Calculated properties

We ran PET-OMAD-S (machine-learned potential) on Cd2ZnN2 in I4/mmm and found that its average volume per atom is 14 Å³/atom.

When Fe3SSe2 in P4/nmm (+0.8% biaxial strain in the (001) plane) is calculated with rev-vdW-DF2, the average volume per atom is 17 Å³/atom.

When Cs2AgYCl6 in Fm-3m (uniaxial [001] strain of +1.5%) is calculated with PBEsol, the average volume per atom is 30 Å³/atom.

When spinel MnGa2O4 is calculated with MACE-MPA-0+D3(BJ) (machine-learned potential), the average volume per atom is 11 Å³/atom.

When LaYLu2O6 in P4/mmm (at 1.5 GPa) is calculated with BLYP, the average volume per atom is 15 Å³/atom.

We ran SCAN on KH2PO3Te in Cm and found that its average volume per atom is 16 Å³/atom.

We ran MACE-MPA-0 (machine-learned potential) on TiVO4 in Cmmm and found that its average volume per atom is 11 Å³/atom.

We ran PBEsol on LaAu2AlO4 in C2/m (at 10 GPa) and found that its average volume per atom is 14 Å³/atom.

We ran r2SCAN+rVV10 on HfO2 in P42/nmc and found that its average volume per atom is 11 Å³/atom. Experiment gives HfO2 (P21/c) a volume of 11.53 Å³/atom (diffraction).

When AuBe5-type ZrNi5 is calculated with PBE, the average volume per atom is 13 Å³/atom.

When AgInAsCl in P3m1 (+2% (0001) biaxial strain) is calculated with LDA, the average volume per atom is 27 Å³/atom.

When AlB5P6 in Amm2 is calculated with rev-vdW-DF2, the average volume per atom is 17 Å³/atom.

When ordered MoS1.25Se0.75 in Pm (-2.4% (001) biaxial strain) is calculated with PBE+D3(BJ), the average volume per atom is 18 Å³/atom.

When InGaBAs3 in P3m1 is calculated with PBEsol, the average volume per atom is 21 Å³/atom.

When HfSi3O8 in P3m1 is calculated with LDA, the average volume per atom is 19 Å³/atom.

We ran r2SCAN on ScZr3Al12 in P4mm and found that its average volume per atom is 17 Å³/atom.

When fluorite-type SnO2 is calculated with r2SCAN, the average volume per atom is 11 Å³/atom. When SnO2 (P42/mnm) is measured, the volume is 11.92 Å³/atom (diffraction).

When ordered Ba0.5Sr0.5HfO3 in Cmmm is calculated with PBEsol, the average volume per atom is 14 Å³/atom.

When Sn3CGe2 in I-4m2 (+1.5% biaxial strain in the (001) plane) is calculated with MACE-MPA-0 (machine-learned potential), the average volume per atom is 25 Å³/atom.

When ilmenite-type LiNbO3 in R-3 is calculated with SevenNet-l3i5 (machine-learned potential), the average volume per atom is 12 Å³/atom. As measured, it has a volume of 11.26 Å³/atom (diffraction).

When TaTe4 in P4/mcc (-3.6% (001) biaxial strain) is calculated with PBEsol, the average volume per atom is 27 Å³/atom. In the lab, unstrained TaTe4 (P4cc) shows a volume of 28.89 Å³/atom (diffraction).

When GeSi5 in P3m1 (at 1 GPa) is calculated with GFN1-xTB (tight binding), the average volume per atom is 22 Å³/atom.

When BaCdCr4O8 in Imm2 is calculated with PBE+U, the average volume per atom is 14 Å³/atom.

We ran rigid-ion Morse (force field) on andalusite (Al2SiO5) and found that its average volume per atom is 11 Å³/atom. Measurements on it find a volume of 10.69 Å³/atom (diffraction).